DFT results

Q: What does LDA give for GaYN2 (P3m1, no. 156)?
A: The computed minimum vertical band gap is 1.272 eV.

Task: estimate the WC result for ε-ZrH2 (I4/mmm).
Answer: density of electronic states g(E) within roughly 0.2 eV on either side of the Fermi level 0.194 states/eV per atom and mean magnitude of the group velocity on the Fermi surface 4.505 10⁵ m/s

Q: What does LAK give for antifluorite sodium oxide (uniaxial strain ∥ [001]: -1%) (remark: doubtful)?
A: The orientationally averaged effective hole mass (harmonic average) is 5.550 m₀.

Q: What does GGA-PBEsol give for Al3Ru4Si (Im-3m, no. 229)?
A: The B0 is 238 GPa.

Q: What does PET-OMAD-S (machine-learned potential) give for WC-type niobium nitride (-2% biaxial strain parallel to (11-20))?
A: The atomic volume is 10.4 Å³/atom.
In experiments on unstrained NbN (P-6m2), the volume is 10.44 Å³/atom (diffraction).

Task: estimate the LDA result for Al2SbP (R-3m, no. 166).
Answer: atomic volume 18.9 Å³/atom

Q: What does GGA-PBEsol give for hcp rhenium (-1.5% biaxial strain parallel to (10-10))?
A: The softest optical mode frequency at q = 0 (negative if unstable) is 117.7 1/cm, the electron-phonon coupling strength λ is 0.689 and the average distance an electron travels between collisions at room temperature is 5.082 nm.
Measurements on unstrained Re (P63/mmc) find an electron–phonon coupling constant of 0.46 (by McMillan's formula).

Q: What does WC give for titanium orthosilicate (I-4m2, no. 119) (uniaxial strain ∥ [110]: +2.4%)?
A: The computed bandgap energy is 2.10 eV.

Task: estimate the GW (G₀W₀@PBE) result for antifluorite sodium selenide (+1% biaxial strain parallel to (110)).
Answer: computed minimum vertical band gap 3.548 eV

Q: What does GGA-PBE give for cubic Laves phase W2Zr (-0.5% biaxial strain parallel to (110))?
A: The density of electronic states g(E) within roughly 0.2 eV on either side of the Fermi level is 0.459 states/eV per atom.

Task: estimate the PET-OMAD-S (machine-learned potential) result for RbInSe2 (R-3m).
Answer: B0 39 GPa

Task: estimate the GGA-PBEsol result for Ni2LaP2 (I4/mmm, no. 139).
Answer: elastic stiffness coefficient c33 182.9 GPa, elastic stiffness coefficient c44 110.5 GPa, VRH Poisson's ratio 0.244, isotropic aggregate VP 5.985 km/s, transverse acoustic velocity vT in polycrystalline form 3.482 km/s and elastic Debye temperature θD 467.2 K
Experiment gives it a Debye temperature of 426 K (ThCr2Si2-type body-centred tetragonal, ceramic, calorimetric, low-temperature heat capacity).

Task: estimate the r²SCAN result for Cd2BaP2 (P-3m1, no. 164).
Answer: formation energy from the elements -0.74 eV/atom

Task: estimate the GGA-PBEsol result for rock-salt hafnium nitride (Fm-3m, no. 225) (P = 4.5 GPa).
Answer: computed bandgap energy 0.00 eV
Measurements on HfN (Fm-3m) at ambient pressure find a band gap of 0 eV (a metal, no gap).

Task: estimate the non-SCC DFTB (tight binding) result for BN (F-43m) (+1.2% uniaxial strain along [001]).
Answer: computed bandgap energy 8.78 eV
When unstrained BN (zincblende, F-43m) is measured, the band gap is 6.3 eV (single crystal, indirect, band edge emission).

Q: What does GGA-PBE give for wurtzite gallium nitride (uniaxial strain ∥ [0001]: -2%)?
A: The strain-induced change in total energy is 5.205 meV per atom and the σ (uniaxial, tension positive) is -6.931 GPa.

Q: What does WC give for CuAgGe2 (P-3m1, no. 164)?
A: The atomic volume is 17.2 Å³/atom.

Task: estimate the r²SCAN result for yttrium disilicide (P6/mmm, no. 191).
Answer: ab-plane ρ × λ 6.697 10⁻¹⁶ Ω m² and ρ0 × λ (∥ c) 12.97 10⁻¹⁶ Ω m²

Q: What does GGA-PBEsol give for IrRhAl2 (P4/mmm) (1 + 1 superlattice)?
A: The elastic Debye temperature θD is 436.8 K.

Task: estimate the PET-OMAD-S (machine-learned potential) result for B2 YRh.
Answer: Hill-averaged shear modulus GH 31.32 GPa, modulus of elasticity (Hill average) 85.85 GPa, elastic stiffness coefficient c11 142.4 GPa, elastic stiffness coefficient c12 94.39 GPa, elastic stiffness coefficient c44 37.41 GPa and VRH Poisson's ratio 0.370

Q: What does GGA-PBEsol give for Cu6RhPt (P-6m2, no. 187) (remark: without LO-TO splitting)?
A: The highest-frequency Γ mode without LO–TO splitting is 257 1/cm.

Q: What does GGA-PBEsol give for B2 cobalt aluminide (+1.5% biaxial strain parallel to (111))?
A: The ab-plane ρ × λ is 16.85 10⁻¹⁶ Ω m², the ρ0 × λ (∥ c) is 16.94 10⁻¹⁶ Ω m², the strain-induced change in total energy is 6.892 meV per atom and the half-trace of the in-plane stress tensor (compression negative) is 6.332 GPa.

Task: estimate the PBE+D3(BJ) result for zinc-blende beryllium telluride (uniaxially strained by +1% along [111], zero transverse strain).
Answer: conduction-band effective mass 0.29 m₀

Q: What does PBE+D3 give for BaAu2 (P6/mmm)?
A: The atomic volume is 28.3 Å³/atom.
In experiments on BaAu2 (P6/mmm), the volume is 27.44 Å³/atom (diffraction).